formula & space group & functional & result & observed \\
\hline
YSnBi & No. 63 & r²SCAN+rVV10 & unscreened plasma energy of free electrons 5.43 eV; least unscreened plasma energy over polarisations 2.89 eV; lowest plasmon 14.19 eV; plasmonic quality −ε1/ε2 at 633 nm 0.12; sunlight absorbed by an opaque piece 37 %; daylight through a 10 nm film 26 % & - \\
LiMnIn4Se8 & R3m & r²SCAN+rVV10 & formation energy -0.8 eV/atom & - \\
ScVSbO$_{6}$ & No. 15 & r²SCAN+U & energy above hull 71 meV/atom; density 5.13 g/cm³; formation energy with spin-orbit coupling -2.529 eV/atom & - \\
Np(PO$_{4}$)Cl & No. 12 & r²SCAN+U & mean Bader basin volume (Np) 16.3 Å³; mean Bader basin volume (P) 2.8 Å³; mean Bader basin volume (O) 14.8 Å³; mean Bader basin volume (Cl) 27.1 Å³ & - \\
CaBi$_{4}$Cu$_{3}$O$_{12}$ & No. 204 & r²SCAN & volume 13 Å³/atom & - \\
spinel MnSc$_{2}$Se$_{4}$ & - & r²SCAN & electron density of states mass 0.62 m_e; effective density of conduction states at 300 K 1.2e+19 per cm³; distance to the next conduction band of its spin 0.15 eV; hole mass 0.85 m_e; hole density of states mass 1.3 m_e; effective density of valence states at 300 K 3.6e+19 per cm³ & - \\
Rb$_{3}$BiNp$_{2}$O$_{9}$ & No. 164 & r²SCAN shifted to the HSE06 gap & onset of direct absorption at 1 per μm 2.88 eV; calculated onset above band gap 0.21 eV; onset of direct absorption at 10 per μm 3.13 eV; direct absorption at 589 nm 0.00 per μm; efficiency of an ideal solar cell 0.5 μm thick by direct absorption 5.8 % & - \\
Ba8In2Bi & C2/m & r²SCAN & electrons per atom (filled shells, Ba 5p) 6.0; band centre from the Fermi level (filled shells, Ba 5p) -14.68 eV; electrons per atom (filled shells, In 5s) 1.7; band centre from the Fermi level (filled shells, In 5s) -4.93 eV; electrons per atom (filled shells, In 5p) 3.6; band centre from the Fermi level (filled shells, In 5p) -0.85 eV & - \\
KAgZnBr$_{4}$ & No. 11 & r²SCAN+rVV10 & hole mass (along b) 0.79 m_e; hole mass (along c) 27 m_e & - \\
RaAcAgS₃ & C2/m, no. 12 & r²SCAN+rVV10 & field gradient Vzz (Ag) -4.70 ×10²¹ V/m²; field gradient's asymmetry (Ag) 0.76; field gradient Vzz (Ra) -10.7 ×10²¹ V/m²; field gradient's asymmetry (Ra) 0.68; field gradient Vzz (Ac) 7.66 ×10²¹ V/m²; field gradient's asymmetry (Ac) 0.65 & - \\
BaSr$_{2}$Pt & No. 63 & r²SCAN+rVV10 & quadrupole coupling size (Sr) 17.7 MHz; highest NQR line (Sr) 2.92 MHz & - \\
Cu$_{2}$Ti$_{3}$O$_{8}$ & No. 12 & r²SCAN & electrons per atom (filled shells, Cu 3d) 9.2; band centre from the valence band top (filled shells, Cu 3d) -1.99 eV; electrons per atom (filled shells, Ti 3d) 2.0; band centre from the valence band top (filled shells, Ti 3d) -3.84 eV; electrons per atom (filled shells, O 2p) 4.9; band centre from the valence band top (filled shells, O 2p) -3.27 eV & - \\
Y$_{3}$Ni$_{4}$Si$_{4}$ & No. 71 & r²SCAN & elastic constant (C11) 161 GPa; elastic constant (C12) 80.0 GPa; elastic constant (C13) 100 GPa; elastic constant (C22) 223 GPa; elastic constant (C23) 104 GPa; elastic constant (C33) 221 GPa & - \\
TiV$_{3}$Mo$_{4}$ & No. 123 & r²SCAN & mean Bader charge (Ti) 1.09 e; mean Bader charge (V) 0.62 e; mean Bader charge (Mo) -0.74 e & - \\
Ca$_{6}$Ga$_{2}$N & No. 225 & r²SCAN & log moment slope with log volume -1.30; hydrostatic bulk modulus 34.8 GPa & - \\
Be(NH$_{3}$)$_{4}$Cl$_{2}$ & No. 33 & r²SCAN+rVV10 & calculated least direct gap 5.39 eV & - \\
ScMg$_{14}$Zn & No. 123 & r²SCAN & shear modulus 18.1 GPa; Young's modulus 47.5 GPa; Poisson ratio 0.31; density 2.13 g/cm³; hydrostatic bulk modulus 41.8 GPa; universal anisotropy index 8.0 & - \\
Li5Mg2Ag5 & C2/m & r²SCAN & electrons per atom (filled shells, Ag 4d) 9.9; band centre from the Fermi level (filled shells, Ag 4d) -5.00 eV & - \\
AcPu$_{2}$N$_{4}$ & No. 227 & r²SCAN & volume 18 Å³/atom & - \\
ZrGeTe3Se & Cmc21 & HSE & calculated least direct gap 0.99 eV; calculated band gap with spin-orbit coupling 0.82 eV; calculated least direct gap with spin-orbit coupling 0.90 eV & - \\
Li$_{2}$NpSnBr$_{8}$ & No. 2 & r²SCAN+rVV10 & magnetisation 0.094 T & - \\
AgIrF$_{7}$ & No. 62 & r²SCAN & volume 16 Å³/atom & volume 15.35 Å³/atom (diffraction) \\
NiSiSe$_{3}$ & No. 12 & r²SCAN+rVV10 & bulk over shear modulus 1.86; longitudinal sound speed 3.09 km/s; transverse sound speed 1.73 km/s; mean sound speed 1.92 km/s; Debye temperature 202 K; minimum lattice thermal conductivity 0.45 W/(m K) & - \\
Ti$_{8}$Nb & No. 139 & r²SCAN & permittivity at 633 nm (ε1) -2.3; permittivity at 633 nm (ε2) 19 & - \\